Computed values

In the lab, SmPO4 (P21/c) shows b = 6.89 Å (powder X-ray diffraction, on the paper's own axes).
Task: estimate the r²SCAN+rVV10 result for monoclinic samarium phosphate.
Answer: lattice constant a 6.331 Å, lattice constant b 6.872 Å, lattice constant c 8.027 Å and cell angle β 126.26 degrees

In experiments on RuO2 (P42/mnm), a = 4.51, c = 3.11 Å (tetragonal).
Q: What does BEEF-vdW give for RuO2 in P42/mnm?
A: The lattice constant a is 4.546 Å and the lattice constant c is 3.138 Å.

Experiment gives Sn4Au (Ccce) a = 6.547, b = 11.757, c = 6.496 Å (X-ray diffraction, on the paper's own axes).
Task: estimate the PBE result for eta-Sn₄Au in #68.
Answer: lattice constant a 6.585 Å, lattice constant b 12.047 Å and lattice constant c 6.628 Å

As measured, SrAuSi3 (I4mm) has a = 4.409, c = 9.947 Å.
Q: What does BEEF-vdW give for SrAuSi3 in I4mm?
A: The lattice constant a is 4.463 Å and the lattice constant c is 9.956 Å.

When BiOCl (P4/nmm) is measured, a = 3.9, c = 7.38 Å (bismoclite, X-ray diffraction).
Task: estimate the B3LYP result for tetragonal BiOCl in P4/nmm (remark: it relaxed far from the starting structure).
Answer: lattice constant a 3.909 Å and lattice constant c 8.863 Å

In experiments on NaMgF3 (Pnma), a = 5.487, b = 7.666, c = 5.361 Å (diffraction, on the paper's own axes).
Q: What does BLYP give for neighborite (sodium magnesium fluoride)?
A: The lattice constant a is 5.594 Å, the lattice constant b is 7.803 Å and the lattice constant c is 5.448 Å.

When PdCu3 (Pm-3m) is measured, a = 3.722 Å (L1_2).
Q: What does BLYP give for L12 PdCu3 in Pm-3m?
A: The lattice constant a is 3.796 Å.

Experimentally, NaBH4 (P42/nmc) has a = 4.332 Å (low-temperature tetragonal, below 190 K, X-ray diffraction).
Q: What does r²SCAN+D3 give for tetragonal sodium borohydride in #137?
A: The lattice constant a is 4.239 Å and the lattice constant c is 5.745 Å.

In the lab, Mo5Si3 (I4/mcm) shows a = 9.642, c = 4.905 Å (W5Si3 type).
Q: What does revPBE+D3 give for D8m pentamolybdenum trisilicide?
A: The lattice constant a is 9.539 Å and the lattice constant c is 4.826 Å.

Experimentally, Zn (P63/mmc) has a = 2.665, c = 4.946 Å (hexagonal).
Task: estimate the PBE+D3 result for hcp Zn in P63/mmc.
Answer: lattice constant a 2.625 Å and lattice constant c 4.759 Å

In the lab, Ni2MnSn (Fm-3m) shows a = 6.045 Å (D0_3).
Q: What does r2SCAN give for Heusler Ni2MnSn in Fm-3m?
A: The lattice constant a is 6.019 Å.

In the lab, CuB2O4 (I-42d) shows a = 11.528, c = 5.607 Å (tetragonal).
Task: estimate the PBE result for CuB2O4 in I-42d.
Answer: lattice constant a 11.595 Å and lattice constant c 5.688 Å